Simulation summary

DFT (PBE) gives rock-salt AgBr (No. 225) an E_form of -0.38 eV atom⁻¹. Experimentally, AgBr (Fm-3m) has a formation enthalpy of -99.5 kJ/mol, or -0.516 eV/atom (298 K).
DFT-LDA gives rhombohedral Li5Cd2 (No. 166) an E_form of -0.21 eV atom⁻¹.
r2SCAN meta-GGA predicts that tetragonal TlInS2 (No. 140) (remark: doubtful: it includes the strain energy of another functional's geometry) has an E_form of -0.69 eV atom⁻¹.
r2SCAN+SOC gives tetragonal ordered Cd0.5Zn0.5Te (No. 115) (remark: doubtful: it includes the strain energy of another functional's geometry) an E_form of -0.54 eV atom⁻¹.
DFT (PBE) gives AgAu (P3m1) an E_form of -0.02 eV atom⁻¹. In experiments on Ag0.5Au0.5 (alloy, Fm-3m), the formation enthalpy is -0.95 kcal/mol (solid solution).
BLYP gives A15 Mo3Ge an E_form of -0.02 eV atom⁻¹. Measurements on Mo3Ge (Pm-3n) find a formation enthalpy of -21 kJ/mol.
DFT (PBEsol) predicts that cubic NaZnF3 has an E_form of -2.43 eV atom⁻¹. Measurements on NaZnF3 (Pnma) find a formation enthalpy of -1341 kJ/mol (powder, 298 K, quantitative DTA of the reaction NaF + ZnF2).
DFT-LDA predicts that tetragonal TiNbRu2 (No. 123) has an E_form of -0.48 eV atom⁻¹.